Formula & Space group & System & Functional & Remark & Result & measured \\
\hline
MoGeSi & P4/nmm & - & PET-OMat-S (machine-learned potential) & - & elastic stiffness c44 140.1 GPa; Poisson's ratio (Voigt–Reuss–Hill average) 0.186; polycrystalline longitudinal sound velocity 6.762 km/s; polycrystalline transverse sound velocity 4.199 km/s; Debye temperature from elastic constants 565.4 K & - \\
Au & I4/mmm & - & PBEsol & doubtful: the k-mesh, or the interpolation on it, may be too coarse & mean distance to the closest neighbouring atom 2.875 Å; a-axis length 2.909 Å; lattice constant c 4.018 Å & - \\
Rb4Br3F & Pm-3m & - & PBEsol & - & ε∞ (isotropic average) 2.446; n∞ (orientational average) 1.564; extraordinary minus ordinary refractive index 0.000 & - \\
cubic perovskite potassium tantalate & - & -2% equibiaxial strain in (001) & PBE & - & theoretical minimum vertical band gap 2.887 eV & unstrained KTaO3 (Pm-3m): smallest direct gap = 4.35 eV (single crystal, spectroscopic ellipsometry) \\
Nb6GaSn & Pm-3 & - & r²SCAN & - & cell volume per atom 17.9 Å³/atom & - \\
hcp hafnium & - & - & PET-OMAD-S (machine-learned potential) & without LO-TO splitting & top zone-centre optical mode 116 cm⁻¹ & - \\
B32 LiZn & - & - & r²SCAN & - & electron-phonon resistivity at 300 K 7.3 uOhm cm & - \\
AgCu2Sn & P-6m2 & - & r²SCAN & - & cell volume per atom 17.7 Å³/atom & - \\
Ca2ZnN2 & I4/mmm & under 4 GPa & PBEsol & - & softest optical mode frequency at q = 0 (negative if unstable) 163.8 cm⁻¹; lattice thermal conductivity at 300 K, averaged over x, y and z 15.52 W/m-K; κph(300 K) perpendicular to the c axis 13.92 W/m-K; c-axis lattice thermal conductivity at 300 K 18.71 W/m-K; mean κ_lat of the monoisotopic crystal at T = 300 K 16.72 W/m-K & - \\
B3 beryllium selenide & - & under 10 GPa & LDA & - & theoretical bandgap 2.16 eV & BeSe (adamantine, F-43m) at ambient pressure: band gap = 4.3 eV (300 K) \\
beryllium & P6_3/mmc & - & PBEsol & - & cell volume per atom 7.9 Å³/atom & volume = 8.11 Å³/atom (diffraction) \\
ordered Sc0.25Ga0.5Al0.25N & Cmmm & - & r²SCAN & doubtful & mh* (harmonic average over directions) 0.655 mₑ & - \\